Calculated properties

In2AlGaB2P6 (space group No. 1)
functional: PBEsol
empirically predicted hardness HV: 8.404 GPa
polycrystalline longitudinal sound velocity: 6.469 km/s
S-wave velocity of the polycrystalline material: 3.717 km/s
elastic Debye temperature θD: 466.1 K

InAl2GaBAs5 (space group Cm)
functional: PBEsol
empirically predicted hardness HV: 6.454 GPa
polycrystalline longitudinal sound velocity: 5.223 km/s
S-wave velocity of the polycrystalline material: 2.985 km/s
elastic Debye temperature θD: 354.6 K

AlInGa2N2As2 (space group No. 6)
functional: PBEsol
empirically predicted hardness HV: 7.355 GPa
polycrystalline longitudinal sound velocity: 5.514 km/s
S-wave velocity of the polycrystalline material: 2.965 km/s
elastic Debye temperature θD: 381.8 K

Al3BSbAs3 (space group No. 38)
functional: PBEsol
empirically predicted hardness HV: 6.784 GPa
polycrystalline longitudinal sound velocity: 5.693 km/s
S-wave velocity of the polycrystalline material: 3.274 km/s
elastic Debye temperature θD: 388.1 K

B4AsP3 (space group No. 8)
functional: PBEsol
empirically predicted hardness HV: 23.23 GPa
polycrystalline longitudinal sound velocity: 10.05 km/s
S-wave velocity of the polycrystalline material: 6.503 km/s
elastic Debye temperature θD: 926.8 K

Sn3Si5 (space group No. 215)
functional: PET-OMat-S (machine-learned potential)
empirically predicted hardness HV: 5.726 GPa
polycrystalline longitudinal sound velocity: 5.275 km/s
S-wave velocity of the polycrystalline material: 3.080 km/s
elastic Debye temperature θD: 344.2 K

Ga4B2N4AsP (space group No. 8)
functional: PBEsol
empirically predicted hardness HV: 15.82 GPa
polycrystalline longitudinal sound velocity: 7.529 km/s
S-wave velocity of the polycrystalline material: 4.398 km/s
elastic Debye temperature θD: 637.6 K

In2Al3GaAs4P2 (space group No. 8)
functional: PBEsol
empirically predicted hardness HV: 5.493 GPa
polycrystalline longitudinal sound velocity: 5.207 km/s
S-wave velocity of the polycrystalline material: 2.894 km/s
elastic Debye temperature θD: 334.4 K

Ga3AlP3N (space group Pmm2)
functional: PBEsol
empirically predicted hardness HV: 8.879 GPa
polycrystalline longitudinal sound velocity: 6.605 km/s
S-wave velocity of the polycrystalline material: 3.788 km/s
elastic Debye temperature θD: 483.7 K

Al4N3P (space group No. 215)
functional: PET-OMat-S (machine-learned potential)
empirically predicted hardness HV: 12.48 GPa
polycrystalline longitudinal sound velocity: 9.521 km/s
S-wave velocity of the polycrystalline material: 5.318 km/s
elastic Debye temperature θD: 752.5 K

InAlB2Sb3P (space group No. 25)
functional: PBEsol
empirically predicted hardness HV: 5.068 GPa
polycrystalline longitudinal sound velocity: 4.660 km/s
S-wave velocity of the polycrystalline material: 2.525 km/s
elastic Debye temperature θD: 299.1 K

Sn2Si3Ge3 (space group Pm)
functional: HSE06
empirically predicted hardness HV: 7.559 GPa
polycrystalline longitudinal sound velocity: 5.481 km/s
S-wave velocity of the polycrystalline material: 3.304 km/s
elastic Debye temperature θD: 374.9 K

Ga4AlBN2As4 (space group Cm)
functional: PBEsol
empirically predicted hardness HV: 7.198 GPa
polycrystalline longitudinal sound velocity: 5.505 km/s
S-wave velocity of the polycrystalline material: 3.029 km/s
elastic Debye temperature θD: 389.7 K

GaAs (gallium monoarsenide)
functional: PET-OMAD-S (machine-learned potential)
empirically predicted hardness HV: 5.676 GPa
polycrystalline longitudinal sound velocity: 4.639 km/s
S-wave velocity of the polycrystalline material: 2.667 km/s
elastic Debye temperature θD: 311.3 K
lab value: Knoop hardness = 7.35 GPa (Knoop microindentation), longitudinal speed of sound = 5.24 km/s, transverse speed of sound = 3.35 km/s (300 K), Debye temperature = 344 K (zincblende, 300 K)

GaAl3AsP2Sb (space group No. 8)
functional: PBEsol
empirically predicted hardness HV: 5.983 GPa
polycrystalline longitudinal sound velocity: 5.808 km/s
S-wave velocity of the polycrystalline material: 3.272 km/s
elastic Debye temperature θD: 381.3 K

Al2In3NAs4 (space group No. 8)
functional: PBEsol
empirically predicted hardness HV: 5.114 GPa
polycrystalline longitudinal sound velocity: 4.729 km/s
S-wave velocity of the polycrystalline material: 2.556 km/s
elastic Debye temperature θD: 299.5 K